Simulation summary

La2AgPaO6 in #194 / r2SCAN / mean atomic volume 16.4 Å^3/atom
RbCuSe in #63 / r2SCAN+rVV10 / mean atomic volume 29.4 Å^3/atom
K3Au3P2 in #166 / PBEsol / mean atomic volume 26.0 Å^3/atom
PaZn2Al2 in #139 / r2SCAN / mean atomic volume 18.2 Å^3/atom
Tl2HgGeS4 in #121 / r2SCAN+rVV10 / mean atomic volume 24.6 Å^3/atom
TiCuGa in #194 / r2SCAN / mean atomic volume 14.3 Å^3/atom
CsCuF6 in R-3 / r2SCAN+rVV10 / mean atomic volume 15.6 Å^3/atom
Cs2Nb3TcO12 in R3m, no spin / r2SCAN / mean atomic volume 16.0 Å^3/atom
Sr3Mg5Hg6Te2 in #166 / r2SCAN+rVV10 / mean atomic volume 26.3 Å^3/atom
Sc4CI5 in #12 / r2SCAN+rVV10 / mean atomic volume 27.6 Å^3/atom
ScPdH in #129 / PBEsol / mean atomic volume 12.4 Å^3/atom
La2NCl in R-3m / r2SCAN / mean atomic volume 22.0 Å^3/atom
Dy2Cu2As in #194 / r2SCAN / mean atomic volume 20.7 Å^3/atom
BaPb2S3 in #139 / HSE06 / mean atomic volume 28.8 Å^3/atom
BaAu2O4 in #88 / r2SCAN / mean atomic volume 15.4 Å^3/atom; vs experiment: volume = 15.14 Å³/atom (diffraction)
K3(CO3)F in R3m / r2SCAN / mean atomic volume 16.1 Å^3/atom; vs experiment: K3(CO3)F (R-3c): volume = 16.27 Å³/atom (diffraction)
Chevrel phase NaMo6S8, spin-restricted / r2SCAN / mean atomic volume 18.6 Å^3/atom
RhPdPt2H in R3m / r2SCAN / mean atomic volume 12.4 Å^3/atom
YbHF in #189 / r2SCAN / mean atomic volume 12.5 Å^3/atom
LiPdGaGe in #55 / r2SCAN / mean atomic volume 15.8 Å^3/atom
Hf3TiBN3 in #221 / r2SCAN / mean atomic volume 11.7 Å^3/atom
La4Rh3 in #220 / r2SCAN / mean atomic volume 25.9 Å^3/atom; vs experiment: volume = 25.70 Å³/atom (diffraction)
TlIn(BO3)2 in #148 / r2SCAN / mean atomic volume 11.0 Å^3/atom
Ge2TeSe in #160 / r2SCAN+rVV10 / mean atomic volume 25.1 Å^3/atom